compound  symmetry  system  theory  remark  result  experiment
TaZrN2  P-3m1  -  PET-OMat-S (machine-learned potential)  -  lowest zone-centre optic mode frequency (negative when imaginary) 120.4 cm-1  -
ordered Ba0.5Sr0.5TiO3  Amm2  -4.5% uniaxial strain along [001]  PBE  -  orientationally averaged electronic relative permittivity ε_r,∞ 6.455; direction-averaged n(0) 2.541  Ba0.5Sr0.5TiO3 (alloy, Pm-3m): electronic permittivity = 5.43 (298 K, square of refractive index, film deposited at 25% OMR, refractive index squared), refractive index = 2.37 (film, at 600 nm, 298 K)
MnCdS2  R-3m  -  PBE  doubtful: the gap is so narrow that the bands may be inverted  CBM effective mass 0.31 m_0  -
BiSbSe2Te  -  sheet, +0.75% biaxial strain in its plane  HSE06@PBE  -  electron affinity 4.54 eV  -
BaPb2Zr3O9  Amm2  -  PBEsol  -  mean atomic volume 14.6 A^3/atom  -
Cd3ZnS4  P3m1  +2.4% biaxial strain in the (0001) plane  LDA  -  CBM effective mass 0.12 m_0  -
ThB12 (thorium dodecaboride)  Fm-3m  -  PET-OMat-S (machine-learned potential)  -  heat of formation -0.24 eV/atom  -
MgCd2CoO4  Cm  -4.5% uniaxial strain along [001], other dimensions held  PBEsol  -  mean density of states in a window of roughly ±0.4 eV centred on E_F 0.321 states/eV per atom; largest atomic spin magnetic moment 2.163 Bohr magnetons; tension-positive uniaxial stress -6.949 GPa  -
Al2Hf5C3  R-3m  -  PET-OMAD-S (machine-learned potential)  -  Voigt–Reuss–Hill shear modulus 96.42 GPa; E_VRH 234.8 GPa; stiffness matrix element C11 279.8 GPa; stiffness matrix element C12 79.20 GPa; stiffness matrix element C13 73.99 GPa; stiffness matrix element C33 236.8 GPa  -
LiScO2 (lithium scandate)  P-6m2  -  GW (G0W0 from PBE)  -  calculated minimum direct band gap 5.321 eV  -
In2NI  P-6m2  -  SCAN  doubtful: it includes the strain energy of another functional's geometry  heat of formation 0.08 eV/atom  -
MnCoFe6  Pmm2  -  PBEsol  -  maximum first-shell Mn–neighbour separation r_max 2.452 Å  -
Fe5B2Sn  I4/mcm  -  PBE  -  heat of formation -0.08 eV/atom  -
ordered BiTe0.5Se0.5  P3m1  -1% biaxial strain in the (0001) plane  HSE06@PBE  doubtful: the k-points may have missed a band edge, or a crossing of bands  calculated minimum direct band gap 0.452 eV  -
PbYPS  P4/mmm  -1.5% biaxial strain in the (001) plane  PBE  -  mean atomic volume 24.0 A^3/atom  -
ZnSnN2  P-6m2  -  PBE+D3(BJ)  -  mean atomic volume 14.8 A^3/atom  -
ordered InP0.25As0.75  Cm  -  AM05  -  calculated E_gap 0.00 eV  -
Pb5STe4  I4/mmm  -1% biaxial strain in the (001) plane  HSE06  -  calculated minimum direct band gap 0.611 eV  -
PbMnLa3O8  Cmcm  -  PBE+U  -  heat of formation -2.94 eV/atom  -
IrPd2Ti  Fm-3m  -  PBEsol  -  heat of formation -0.23 eV/atom  -
BaSrHfTiO6  P4/nmm  -  SevenNet-l3i5 (machine-learned potential)  -  bulk modulus K 162 GPa  -
MgSnGe2Sb4  Cm  -  LDA  -  heat of formation 0.06 eV/atom  -
Cu7GeSi  P3m1  -  PBE  -  ρ 8.079 g cm⁻³; mean nearest-neighbour distance 2.478 Å; a 4.121 Å; lattice parameter c 7.625 Å; average distance from the Cu site to its 14 nearest neighbors 2.697 Å  -
Al2Zn2Cs  I4/mmm  -  r2SCAN+D3(BJ)  doubtful: it includes the strain energy of another functional's geometry  heat of formation 0.28 eV/atom  -
WSSe  P-6m2  -  PBE+D3(BJ)  -  calculated minimum direct band gap 1.527 eV  WSSe (alloy, P63/mmc): optical gap = 1.77 eV (1 layer, micro-photoluminescence peak)
Co3Pd2Ni2  R3m  -  EAM (force field)  -  mean atomic volume 12.4 A^3/atom  -
In3GaN4  Pm  -0.75% biaxial strain in the (001) plane  LDA  -  E(ε) − E(0) 1.512 meV per atom; mean in-plane stress σ_∥ (positive = tensile) -1.990 GPa  -
W2Ta3C5  Immm  -  PBE  -  maximum first-shell W–neighbour separation r_max 2.235 Å  -
ZnCd3O4  P-43m  +1% biaxial strain in the (111) plane, other dimensions held  LDA  -  E(ε) − E(0) 2.562 meV per atom; mean in-plane stress σ_∥ (positive = tensile) 2.767 GPa  -
TiCl4 (titanium tetrachloride)  P2/c  on the lattice of HfCl4  PBE+D3(BJ)  -  mean nearest-neighbour distance 2.268 Å; average distance from the Ti site to its 6 nearest neighbors 2.384 Å  -
AlW2Hf2C3  P-3m1  -3% biaxial strain in the (0001) plane  r²SCAN  -  mean density of states in a window of roughly ±0.4 eV centred on E_F 0.345 states/eV per atom; E(ε) − E(0) 36.31 meV per atom; mean in-plane stress σ_∥ (positive = tensile) -15.15 GPa  -
CaCdZnSb2  P3m1  -1% biaxial strain in the (0001) plane  PBEsol  doubtful: the gap is so narrow that the bands may be crossed or inverted  calculated minimum direct band gap 0.176 eV  -